At the PBEsol level, a film with its surfaces parallel to the (001) planes of indium(II) iodide (InI2) (roughly 11 Å in thickness, outermost I sites occupied by Cl) shows an electron affinity (EA) of 4.3 eV.
According to r²SCAN, the (100) surface of NaLi2AgI4 (I-42m) (16.5 Å film) has an electron affinity (EA) of 3.1 eV.
At the HISS level, the (101) surface of Cs2TeI4 (I4/mmm) (6.4 Å film) shows an electron affinity (EA) of 2.9 eV.
At the HISS level, the (010) surface of In2HfSiO7 (Cm) (8.8 Å film) shows an electron affinity (EA) of 3.4 eV.
According to HSE06, a 2D slab of AuAlClBr3 (remark: doubtful) has an electron affinity (EA) of 3.0 eV.
According to AM05, a neutral Bi vacancy defect (Vac_Bi) (next to 3 I, 2 S and 1 Te) in a sheet of Bi2STeI2 (cell size N_atoms = 36) (remark: doubtful) has an electron affinity (EA) of 5.1 eV.
At the PBEsol level, the (110) facet of Ra2LaOsO6 (#225) (6.1 Å thick film) (remark: not the ground state) shows an electron affinity (EA) of 2.7 eV.
When InP (zincblende, F-43m) is measured, the electron affinity is 4.38 eV. At the vdW-DF3-opt2 level, the (001) facet of indium(III) phosphide (InP) (#136) (6.2 Å thick film) shows an electron affinity (EA) of 4.9 eV.
According to HSE06+D3(BJ), a 2D slab of Ti2TeSe6 (#12) (thickness 1 layer) has an electron affinity (EA) of 4.9 eV.
At the HSE06 level, a film with its surfaces parallel to the (10-10) planes of beryllium nitride (Be3N2) (film thickness ~7 Å) shows an electron affinity (EA) of 1.9 eV.
According to HSE06+D3, a 2D slab of CaFAt (#129) (3-layer-thick film) has an electron affinity (EA) of 2.3 eV.
At the PBEsol+D3(BJ) level, the (11-20) facet of BaSrSeTe (#160) (11.6 Å thick film) shows an electron affinity (EA) of 2.5 eV.
According to r²SCAN, the (010) surface of Sr5N2S2 (C2/m) (9.7 Å film) has an electron affinity (EA) of 2.0 eV.
At the LAK level, the (010) surface of SiGe (P21/m) (7.8 Å film, hydrogen-capped) shows an electron affinity (EA) of 3.0 eV.
According to HSE06, the (11-20) facet of Ga3AlAs3Sb (#160) (6.1 Å thick film) has an electron affinity (EA) of 4.6 eV.
According to r²SCAN, the (110) facet of Ca2CdSb2 (#62) (7.7 Å thick film) has an electron affinity (EA) of 3.4 eV.